First-principles data

BiHf2KO6 in Pmm2, No. 25, at 5 GPa / DFT (PBEsol) / calculated band gap: 3.48 eV
delafossite LuAgO2 in R-3m / HSE06@PBE / calculated smallest direct gap: 4.585 eV
Co3Si2 in P-6m2, No. 187 / DFT (PBEsol) / density: 6.734 g/cm³ / mean distance to the nearest neighbour: 2.251 Å / lattice constant a: 3.752 Å / lattice constant c: 4.713 Å / mean distance from the Co site to its 11 nearest neighbours: 2.425 Å
Ti3HfCN3 in R3m, +3% biaxial strain in the (0001) plane / r2SCAN meta-GGA / density of states within about 0.2 eV of the Fermi level: 0.367 states/eV per atom / energy relative to the unstrained cell: 29.63 meV/atom / mean in-plane stress, positive in tension: 14.90 GPa
Ga3Ni2 in P-3m1, No. 164 / DFT (PBEsol) / density of states within about 0.2 eV of the Fermi level: 0.280 states/eV per atom
AsMgNa in P4/nmm, No. 129 / GW (G0W0@PBE) / calculated smallest direct gap: 1.741 eV
As2CaMg2 in P-3m1, No. 164 / PET-OMAD-S (machine-learned potential) / elastic constant C44: 40.14 GPa / Poisson's ratio (Hill average): 0.212 / longitudinal speed of sound in a polycrystal: 5.341 km/s / transverse speed of sound in a polycrystal: 3.228 km/s / elastic Debye temperature: 374.1 K
FeLaO6Sb2 in R3, No. 146, at 7.5 GPa / DFT (PBE) / largest spin moment on one atom: 4.079 μB
SeTe7Ti2W2 in P3m1, No. 156 / PET-OMat-S (machine-learned potential) (remark: doubtful: it includes the strain energy of another functional's geometry) / formation energy: -0.36 eV per atom
Fe3Y in R-3m, No. 166 / DFT (PBEsol) / net magnetic moment: 1.20 μB per atom [measured: saturation moment per atom = 1.25 μB]
Cd2MgO4Sn in Pmm2, No. 25, +1.6% biaxial strain in the (001) plane / DFT (PBE) / lattice constant a: 3.635 Å / lattice constant b: 7.588 Å / lattice constant c: 4.782 Å / density: 5.436 g/cm³ / mean distance to the nearest neighbour: 2.101 Å / shortest distance from Sn to its first shell of neighbours: 2.198 Å
HfO4Si in P-6m2, No. 187, +2% biaxial strain in the (10-10) plane, other dimensions held / SevenNet-0 (machine-learned potential) / energy relative to the unstrained cell: 13.70 meV/atom / mean in-plane stress, positive in tension: 4.535 GPa
Fe2O6RuTi in R3, No. 146 / PET-OMat-S (machine-learned potential) (remark: without LO-TO splitting) / highest zone-center phonon frequency: 653 cm⁻¹
scheelite-type KO4Tc, at 3 GPa / DFT (PBE) / change in volume: -11.06 %
In2GaAs3 in Imm2, +6.75% shear strain between [001] and [100] / DFT (PBE) / mean distance to the nearest neighbour: 2.539 Å / shortest distance from In to its first shell of neighbours: 2.632 Å / longest distance from In to its first shell of neighbours: 2.695 Å
BCTa4 in P4/mcc, No. 124 / r2SCAN meta-GGA / density: 15.61 g/cm³ / mean distance to the nearest neighbour: 2.421 Å / lattice constant a: 5.663 Å / lattice constant c: 4.952 Å
rock-salt CTa / PET-OMat-S (machine-learned potential) / shear modulus (Hill average): 178.6 GPa / Young's modulus (Hill average): 452.4 GPa / elastic constant C11: 667.0 GPa / elastic constant C12: 151.3 GPa / elastic constant C44: 139.2 GPa [measured: shear modulus = 220 GPa (B1, 300 K), Young's modulus = 537 GPa (face-centered cubic), C11 = 550 GPa (B1, single crystal, neutron data), C12 = 150 GPa (B1, single crystal, neutron data), C44 = 153 GPa (B1, single crystal, ultrasonics)]
GaAl2PAs2 in I-4m2, +3% biaxial strain in the (001) plane / GFN1-xTB (tight binding) / volume: 22.7 Å³ per atom
O5Ta2 in I4/mmm, No. 139, at 4.5 GPa / DFT (PBEsol) / calculated smallest direct gap: 1.655 eV [measured: O5Ta2 (Amm2) at ambient pressure: band gap = 4.0 eV (powder, diffuse reflectance)]
antifluorite Be2C / HSE06 hybrid DFT / calculated smallest direct gap: 5.158 eV
FePd3 in Pm-3m, No. 221, on the lattice of Ni3Fe / DFT (PBE) / net magnetic moment: 0.94 μB per atom [measured: unstrained FePd3 (Cu3Au type (L1_2), Pm-3m): saturation moment per atom = 0.975 μB]
BiFeO3 in R3c, -1.5% biaxial strain in the (0001) plane / HSEsol (remark: not the ground state) / largest spin moment on one atom: 3.984 μB [measured: BiFeO3 (R3c): ordered moment = 3.9 μB (for Fe, give or take 0.2, including the spin that spreads onto neighbouring oxygen, at 5 K, by inelastic neutron scattering, on a single crystal)]
PbSi3C2Ge2 in P3m1 / r²SCAN+rVV10 / volume: 16.4 Å³ per atom
InNaO2 in R-3m, No. 166 / HSE06@PBE / calculated band gap: 3.27 eV [measured: band gap = 3.9 eV (rhombohedral delafossite, powder, diffuse reflectance spectroscopy)]